{"compound": "PbCs₄Cl₆", "space_group": "R3̄c", "system": "-2.4% biaxial strain parallel to (112̄0), zero out-of-plane strain", "method": "HSEsol", "calculated smallest direct gap [eV]": 5.139, "measured": "unstrained PbCs4Cl6 (R-3c): optical gap = 4.37 eV (optical absorption)"}
{"compound": "GaIn₂Sb₂As", "space_group": "Imm2", "method": "PBEsol", "density [g/cm³]": 5.617, "mean distance to the nearest neighbour [Å]": 2.667, "lattice constant a [Å]": 4.413, "lattice constant b [Å]": 4.437, "lattice constant c [Å]": 18.66, "mean distance from the As site to its 4 nearest neighbours [Å]": 2.611}
{"compound": "ZrPdSi2", "space_group": "P4/mmm", "system": "on the lattice of ZrNiSi2", "method": "PBE", "mean distance to the nearest neighbour [Å]": 2.723, "mean distance from the Pd site to its 12 nearest neighbours [Å]": 2.745}
{"compound": "LiAgF2", "space_group": "I-42d", "method": "HSE06@PBE", "calculated smallest direct gap [eV]": 3.191}
{"compound": "MnO2", "space_group": "Pnnm", "system": "+3% uniaxial strain along [001]", "method": "PBEsol", "magnetic moment [μB/atom]": 0.00}
{"compound": "rutile titanium dioxide", "system": "uniaxial strain ε = -1% along [100]", "method": "HSEsol", "calculated smallest direct gap [eV]": 3.297, "measured": "unstrained TiO2 (rutile, P42/mnm): smallest direct gap = 3.2 eV"}
{"compound": "GaAlNSb", "space_group": "Pc", "system": "uniaxial strain ε = +1.5% along [001]", "method": "LAK", "calculated band gap [eV]": 0.00}
{"compound": "InCuNCl", "space_group": "R3m", "method": "PBE+D3(BJ)", "lattice constant a [Å]": 3.474, "lattice constant c [Å]": 17.72, "density [g/cm³]": 6.129, "mean distance to the nearest neighbour [Å]": 2.319}
{"compound": "Na₃BrI₂", "space_group": "P4/mmm", "method": "LDA", "remark": "doubtful", "lowest optical phonon at the zone centre (negative if imaginary) [cm⁻¹]": -37.66}
{"compound": "AgGaSeS", "space_group": "I212121", "method": "LAK", "formation energy [eV/atom]": -0.67}
{"compound": "FeVMg₂O₅", "space_group": "C2", "method": "PBE+U", "magnetic moment [μB/atom]": 0.22}
{"compound": "Al₂ScLuO₆", "space_group": "Fm3̄m", "method": "PBE", "volume [Å³/atom]": 9.8}
{"compound": "Sr2CaF6", "space_group": "Immm", "system": "at 10 GPa", "method": "HSE06", "calculated smallest direct gap [eV]": 9.891}
{"compound": "WCu₂S₂Se₂", "system": "ultrathin sheet, biaxial strain ε_∥ = -0.8%", "method": "SevenNet-l3i5 (machine-learned potential)", "energy relative to the unstrained cell [meV/atom]": 0.708, "mean in-plane stress, positive in tension [N/m]": -0.334}
{"compound": "RuCo3Si4", "space_group": "R3", "system": "+1% biaxial strain in the (0001) plane", "method": "PBEsol", "lattice constant a [Å]": 6.382, "lattice constant c [Å]": 7.733, "density [g/cm³]": 7.127, "mean distance to the nearest neighbour [Å]": 2.307, "shortest distance from Ru to its first shell of neighbours [Å]": 2.353, "longest distance from Ru to its first shell of neighbours [Å]": 2.799}
{"compound": "Ta3CrO8", "space_group": "Immm", "method": "LDA", "density of states within about 0.4 eV of the Fermi level [states/eV per atom]": 0.344, "spin polarisation near the Fermi level [%]": -29.92, "largest spin moment on one atom [μB]": 2.582}
{"compound": "SnTiO₄", "space_group": "Cmmm", "method": "PBEsol", "volume [Å³/atom]": 11.3}
{"compound": "beta-iron monoboride", "space_group": "Pnma", "system": "+2% biaxial strain parallel to (001), zero out-of-plane strain", "method": "revPBE", "magnetic moment [μB/atom]": 0.66, "measured": "unstrained FeB (Pnma): saturation moment per atom = 0.56 μB (extrapolated to 0 K)"}
{"compound": "InGa3TeSe3", "space_group": "P3m1", "system": "+3% uniaxial strain along [11-20]", "method": "PBE+D3(BJ)", "lattice constant a [Å]": 3.907, "lattice constant c [Å]": 16.29, "density [g/cm³]": 5.215, "mean distance to the nearest neighbour [Å]": 2.543, "shortest distance from In to its first shell of neighbours [Å]": 2.616, "longest distance from In to its first shell of neighbours [Å]": 2.790}
{"compound": "Ge₂VAsS₅", "space_group": "P3m1", "method": "rVV10", "magnetic moment [μB/atom]": 0.22}
{"compound": "Hg₃S₂Se", "space_group": "C2", "method": "PBE+D3", "calculated smallest direct gap [eV]": 0.928}
{"compound": "ZnCdMgTe₃", "space_group": "P3m1", "method": "r2SCAN", "lowest optical phonon at the zone centre (negative if imaginary) [cm⁻¹]": 29.25, "mean electronic relative permittivity": 6.661, "long-wavelength refractive index (mean over directions)": 2.581}
{"compound": "Mn₂GeMoO₇", "space_group": "Cm", "system": "biaxial ε_∥ = -1%, (001) plane", "method": "PBEsol", "longest distance from Ge to its first shell of neighbours [Å]": 1.784, "strain normal to the (001) plane [%]": 1.070}
{"compound": "MnCuSb", "space_group": "I4̄m2", "system": "uniaxial strain ε = -2% along [001]", "method": "PBEsol", "volume [Å³/atom]": 17.7}
{"compound": "Ni4B3", "space_group": "C2/c", "method": "PBEsol", "density of states within about 0.4 eV of the Fermi level [states/eV per atom]": 0.423}
{"compound": "ordered KTa₀.₅Nb₀.₅O₃", "space_group": "P4mm", "system": "uniaxial strain ε = -1.5% along [100]", "method": "PBE", "lattice constant c [Å]": 8.309, "density [g/cm³]": 5.642, "mean distance to the nearest neighbour [Å]": 2.107, "shortest distance from O to its first shell of neighbours [Å]": 1.864, "longest distance from O to its first shell of neighbours [Å]": 2.015, "mean transverse strain [%]": 0.602}
{"compound": "Mg2Co3Ni3C2", "space_group": "Pmmm", "method": "MACE-MPA-0 (machine-learned potential)", "formation energy [eV/atom]": -0.11}
{"compound": "GeBi₂Sb₂Te₇", "space_group": "P3̄m1", "method": "rVV10", "volume [Å³/atom]": 34.0}
{"compound": "InGa2P3", "space_group": "I-4m2", "method": "rVV10", "electron effective mass [m_e]": 0.08}
{"compound": "wurtzite cadmium oxide", "system": "+2% biaxial strain parallel to (112̄0), zero out-of-plane strain", "method": "PBEsol", "energy relative to the unstrained cell [meV/atom]": 7.933, "mean in-plane stress, positive in tension [GPa]": 3.944}
{"compound": "SnGeSi4N8", "space_group": "Pm", "system": "+1.6% biaxial strain in the (001) plane", "method": "GFN1-xTB (tight binding)", "hole mass (harmonic mean over directions) [m_e]": 2.322, "energy relative to the unstrained cell [meV/atom]": 5.255, "mean in-plane stress, positive in tension [GPa]": 4.438}
{"compound": "GaCuSSe", "space_group": "Cc", "system": "biaxial ε_∥ = -1.2%, (100) plane", "method": "RPBE", "electron effective mass [m_e]": 0.09}